First-principles data

PET-OMAD-S (machine-learned potential) gives Nb3TiSi2Sn2 (P3m1, no. 156) a lowest optical phonon at the zone centre (negative if imaginary) of 87.31 cm⁻¹.
DFT-PBEsol gives Sc2HfIn (P4/mmm, no. 123) a formation energy of -0.3 eV/atom.
DFT-HSE06 predicts that Ga3Al2AsNP3 (C2221) (+0.5% biaxial strain in the (001) plane) has a computed smallest direct gap of 1.917 eV.
When C2H8N4O3 (P21/c) at ambient pressure is measured, the volume is 8.65 Å³/atom (293 K, diffraction). PET-OMat-S+D3(BJ) (machine-learned potential) predicts that C2H8N4O3 (P21/c) (at 1.5 GPa) has a volume of 8 Å³/atom.
DFT-HSE06 predicts that NbCr2Se5S (Cm, no. 8) (+1% uniaxial strain along [010], other dimensions held) has a magnetic moment of 0.6 μB/atom.
PBEsol+SOC predicts that Ti3V3Ir2 (R32, no. 155) (remark: doubtful: it includes the strain energy of another functional's geometry) has a formation energy of -0.5 eV/atom.
Experiment gives YCuO2 (phase not stated) an optical gap of 3.5 eV. GW (G0W0 from PBE) predicts that 3R-YCuO2 has a computed band gap of 3.8 eV.
DFT-r2SCAN gives ordered ScTe0.75Se0.25 (Cmmm, no. 65) (+2.4% uniaxial strain along [100]) a lattice constant a of 8.405 Å, a lattice constant b of 11.60 Å, a lattice constant c of 4.024 Å, a density of 5.433 g/cm³, a mean distance to the nearest neighbour of 2.795 Å and a shortest distance from Sc to its first shell of neighbours of 2.661 Å.
DFT-r2SCAN gives SrPdP2O6 (R3, no. 146) (remark: doubtful) a hole mass (harmonic mean over directions) of 4.504 m_e.
In the lab, unstrained Nb3B4 (Immm) shows a band gap of 0 eV (metallic, no gap). DFT-r2SCAN predicts that Nb3B4 (Immm, no. 71) (+1.2% uniaxial strain along [100]) has a computed band gap of 0.0 eV.
DFT-HSE06 predicts that Mg2Cd4Se5S (P1) has a density of 4.663 g/cm³, a mean distance to the nearest neighbour of 2.565 Å, a lattice constant a of 7.379 Å, a lattice constant b of 7.393 Å, a lattice constant c of 7.396 Å and a mean distance from the Cd site to its 4 nearest neighbours of 2.637 Å.
HSEsol+SOC gives La8Sb3As2S3 (C2/m) a density of states within about 0.4 eV of the Fermi level of 0.305 states/eV per atom.
PET-OMat-S (machine-learned potential) gives HfSe (P63/mmc, no. 194) an elastic constant C44 of 128.3 GPa, a Poisson's ratio (Hill average) of 0.215, a longitudinal speed of sound in a polycrystal of 4.799 km/s, a transverse speed of sound in a polycrystal of 2.890 km/s and an elastic Debye temperature of 354.5 K.
DFT-HSE06 predicts that chalcopyrite AgGaSe2 (+3.38% shear strain between [001] and [110]) (remark: doubtful: two programs disagree under PBEsol) has an extinction coefficient at 589 nm of 0.214.
DFT-r2SCAN gives AlB4P4Sb (Imm2) a volume of 14 Å³/atom.
DFT-r2SCAN gives ordered Sr0.5Ca0.5CuAl3 (Amm2, no. 38) a computed band gap of 0.0 eV.